crystal & symmetry & case & method & remark & result & measured \\
\hline
Nb3 Rh1 Se6 & P6$_{3}$22 & - & r2SCAN, for the best-conducting or the mean polarisation & above a zero of ε1 at 0.55 eV that is too damped to count & lowest plasmon energy for the most conductive or the average polarisation 22.21 eV & - \\
In4 P1 Si1 & P$\bar{3}$m1 & wavelength: 532, thickness: 10 & PBEsol, from the optical spectrum & - & ω$_{p}$,intra 6.25 eV & - \\
F6 Pb2 Ra1 & P$\bar{3}$m1 & - & hybrid DFT (HSE06) & - & volume 19.0 Å^3/atom & - \\
ordered ZrSe$_{1.5}$S$_{1.5}$ & Pm & - & DFT (r2SCAN) & - & electron effective mass 0.44 m_0 & - \\
N3 Sc2 Ti1 & I4/mmm & - & DFT (r2SCAN) & - & intermediate principal plasma energy normalized to the largest 1; average interband ε$_{2}$ from 800 to 2500 nm 0.8; spectrally averaged (700–1350 nm) volume-normalised absorption of a small nanosphere in water 24.3 μm² per μm³; spectrally averaged (400–700 nm) volume-normalised absorption of a small nanosphere in water 9.2 μm² per μm³ & - \\
CaYAu2 & Fm-3m & - & DFT (r2SCAN) & - & total magnetic moment per atom 0.00 μ_B/atom & - \\
Cu2 Si2 Zr1 & I4/mmm & - & r2SCAN, from the Fermi surface & - & average plasma frequency 2.96 eV & - \\
Rb2OTe & P31m & - & DFT (r2SCAN) & - & calculated E$_{P}$ at the smallest direct gap 0.57 eV & - \\
Sc2NiB2 & P-6m2 & - & DFT (r2SCAN) & - & total magnetic moment per atom 0.00 μ_B/atom & - \\
As1 Ta1 Tc2 & Fm$\bar{3}$m & - & DFT (r2SCAN) & - & E$_{f}$ -0.24 eV atom⁻¹ & - \\
2H β-GaSe & - & - & vdW-DF-cx & - & calculated min. direct gap 0.72 eV & smallest direct gap = 1.97 eV (powder, diffuse reflectance) \\
Pt3Sb2 & Ibam & - & DFT (r2SCAN) & - & E$_{f}$ -0.38 eV atom⁻¹ & - \\